DFT results

crystal & symmetry & system & method & remark & result & lab value \\
\hline
ordered Ge₀.₆₈₇₅Si₀.₃₁₂₅ & No. 8 & substitutional P on the Ge site (site 8 of 11), 1 out of 33 & r2SCAN & doubtful & substitution energy 0.58 eV & - \\
InCuLa (101̄0) & No. 189 & thickness t = 6.4 Å & r2SCAN & - & mean distance to the nearest neighbour 2.859 Å; distance between the film's outermost nuclei 5.081 Å; shortest distance between two atoms 2.783 Å & - \\
ZnHgBeTe₃ (010) & No. 44 & thickness t = 4.3 Å & sX-LDA & - & calculated smallest direct gap 2.097 eV & - \\
Zn₂NiSc₃ (010) & No. 65 & thickness t = 20.6 Å & HSE06 & - & calculated band gap 0.00 eV & - \\
PtCoGe₄ (112̄0) & No. 166 & thickness t = 8.1 Å & PBEsol & - & density of states within about 0.2 eV of the Fermi level 0.548 states/eV per atom & - \\
TiSi2-type Al₂Ru (010) & - & thickness t = 6.0 Å & r2SCAN+rVV10 & doubtful: it includes the strain energy of another functional's geometry & surface energy 2.80 J/m2 & - \\
Pt3Ag4 & R3 & Au substituting for Ag (site 1 of 2), 1 in 16 & r2SCAN+SOC & - & density of states within about 0.4 eV of the Fermi level 0.582 states/eV per atom & - \\
Au₄Ag₂Pt₉ & No. 2 & - & EAM (force field) & - & bulk modulus 209 GPa & - \\
In₃AgAu₆ & No. 11 & - & rev-vdW-DF2 & - & density of states within about 0.4 eV of the Fermi level 0.300 states/eV per atom & - \\
AgAsO₃ (110) & No. 12 & thickness t = 4.1 Å & r2SCAN & - & electron affinity 4.47 eV & - \\
AlNiPtMg (110) & No. 216 & thickness t = 4.3 Å & HSE06 & doubtful & density of states within about 0.2 eV of the Fermi level 0.409 states/eV per atom & - \\
Mg4CdZn3O8 & P1 & neutral Mg vacancy (site 1 of 4), 32-atom cell, from the pure elements & SevenNet-0 (machine-learned potential) & - & formation energy 7.73 eV & - \\
Au₂Pt (101̄1) & No. 164 & thickness t = 11.6 Å & TM & - & work function 5.25 eV & - \\
Fe₆MnGe₆ & No. 191 & - & r2SCAN & doubtful; without LO-TO splitting & highest zone-center phonon frequency 334 cm-1 & - \\
NbTi₃Ge₅Si₃ & No. 3 & neutral missing Ge atom (next to 5 Ge, 2 Nb and 3 Ti), 36-atom supercell & PBEsol & - & density of states within about 0.4 eV of the Fermi level 0.412 states/eV per atom & - \\
ZnLiCl₃ & - & neutral missing Li atom in a sheet, 40-atom supercell & HSE06 & doubtful & electron affinity 8.30 eV & - \\
Pd5Sn & R32 & - & SevenNet-l3i5 (machine-learned potential) & without LO-TO splitting & highest zone-center phonon frequency 186 cm-1 & - \\
SrSeO₄ (001) & No. 88 & thickness t = 12.1 Å & LDA & - & electron affinity 3.75 eV & - \\
PbTlBr₃ & No. 63 & substitutional Cl on the Br site (2-fold site), 1 out of 18 & MACE-MPA-0 (machine-learned potential) & - & substitution energy -0.26 eV & - \\
InBP₂ & No. 156 & substitutional Fe on the In site (site 1 of 2), 1 out of 8 & r2SCAN & - & density of states within about 0.4 eV of the Fermi level 0.177 states/eV per atom & - \\
IrRuSrSi₂ & No. 119 & - & HSEsol & - & density of states within about 0.2 eV of the Fermi level 0.344 states/eV per atom & - \\
Ca₂AsH & No. 63 & substitutional Sc on the Ca site (12-fold site), 1 out of 16 & r2SCAN & - & calculated widest gap near the Fermi level 1.321 eV; calculated gap between filled and empty levels 0.000 eV & - \\
SnOsNbLi (110) & No. 216 & thickness t = 13.4 Å & vdW-DF3-opt1 & - & work function 4.11 eV & - \\
AgPdF₄ & No. 14 & - & PBEsol & - & lowest optical phonon at the zone centre (negative if imaginary) 49.33 cm⁻¹ & - \\
Rh2Ga5 & C2/c & (001) surface, 3.6 Å film & r2SCAN & - & calculated band gap 0.00 eV & - \\
Ag₃PdLa₄ & No. 123 & - & r2SCAN & - & density of states within about 0.2 eV of the Fermi level 0.957 states/eV per atom & - \\
AuMgSr (010) & No. 62 & thickness t = 4.5 Å & PBEsol & - & work function 2.39 eV & - \\
CaKAs (100) & No. 129 & thickness t = 12.7 Å & PBEsol & - & electron affinity 2.51 eV & - \\
Cu₂GeS₃ & No. 8 & - & HSE06 & doubtful & calculated band gap 0.69 eV & Cu2GeS3 (Cc): band gap = 1.65 eV (powder, 295 K, quantum-efficiency edge) \\
FeGe2 & - & (100) film, about 9 Å thick, with Pb for the outermost Ge & HSE06 & - & density of states within about 0.2 eV of the Fermi level 0.350 states/eV per atom; spin polarisation near the Fermi level -19.48 %; largest spin moment on one atom 2.652 μB & - \\
Nb₄SiBi₂ (100) & No. 140 & thickness t = 10.5 Å & GAM & - & density of states within about 0.2 eV of the Fermi level 0.780 states/eV per atom & - \\
ScNaCs₂H₆ & No. 225 & neutral missing H atom, 40-atom supercell, referenced to the pure elements & MACE-MPA-0+D3(BJ) (machine-learned potential) & - & formation energy 0.83 eV & - \\